formula  symmetry  functional  remark  cell volume per atom [Å^3/atom]  experiment
Zr<sub>2</sub>HfMn<sub>2</sub>S<sub>8</sub>  #12  PET-OMat-S (machine-learned potential)  -  21.7  -
K4ZnSb2  R-3m, no. 166  r2SCAN+rVV10  -  41.8  -
SnGaAu<sub>3</sub>  #11  MACE-MPA-0 (machine-learned potential)  -  21.2  -
YCo2Ni2Sn6  Fmm2  r2SCAN  -  19.1  -
Pd<sub>5</sub>Mo  #189  PET-OMAD-S (machine-learned potential)  -  14.5  -
K2NiF4  I4/mmm  PBEsol  not the ground state  14.8  volume = 14.99 Å³/atom (diffraction)
GaZn<sub>2</sub>Hf<sub>2</sub>  #65  PET-MAD-S 1.6 (machine-learned potential)  -  16.9  -
ZnRu<sub>2</sub>V  #71  HSE06  -  13.1  -
AlGa<sub>2</sub>As<sub>3</sub>  #119  GFN1-xTB (tight binding)  -  23.2  -
Au<sub>10</sub>MoRe  #44  HSE06  doubtful  17.4  -
Nb<sub>4</sub>Sr<sub>4</sub>BaO<sub>15</sub>  #156  PBEsol  -  13.4  -
Sc<sub>2</sub>PAs  #166  MACE-MPA-0 (machine-learned potential)  -  19.7  -
BiCu<sub>3</sub>S<sub>4</sub>  #215  PBEsol  -  19.9  -
Zn2HgSe3  P1  PET-OMat-S+D3(BJ) (machine-learned potential)  -  22.2  -
Ti3B3N  Cmcm  r2SCAN  -  9.4  -
Pb4GeTe5  I4  HSE06  -  33.4  -
Sr4CaCdPNBi2  P4mm  SevenNet-l3i5 (machine-learned potential)  -  31.1  -
ZnSnPBi  #9  HSE06  -  27.9  -
Ti<sub>3</sub>ZrB<sub>2</sub>  #8  r2SCAN  -  14.0  -
SnY  #11  r2SCAN+SOC  -  27.5  -
Zr3TiNb2Sb2  I4mm  PBEsol  -  19.7  -
Ta2Al  I4/mcm  EAM (force field)  -  17.9  -
AuPd<sub>4</sub>Nb<sub>5</sub>  #123  r2SCAN  -  16.3  -
RhEuSi<sub>3</sub>  #107  PBEsol  -  17.0  -
Cu<sub>3</sub>Sr<sub>2</sub>S<sub>3</sub>O<sub>2</sub>  #44  LDA  -  16.1  -
ZnCdMgSe<sub>3</sub>  #44  PET-OMat-S (machine-learned potential)  -  26.7  -
Mg8In3  C2/m  PBEsol  -  22.2  -
Sb<sub>4</sub>SiSe<sub>2</sub>S<sub>6</sub>  #160  r2SCAN  -  26.8  -
VZr<sub>2</sub>Ge<sub>6</sub>  #21  HSE12s  -  16.7  -
CuAg<sub>2</sub>PS<sub>4</sub>  #82  r2SCAN  -  19.9  -
La<sub>8</sub>P<sub>8</sub>Se<sub>7</sub>S  #6  PBEsol  -  23.7  -
Sn<sub>2</sub>CuPdLa  #11  PBEsol  -  21.5  -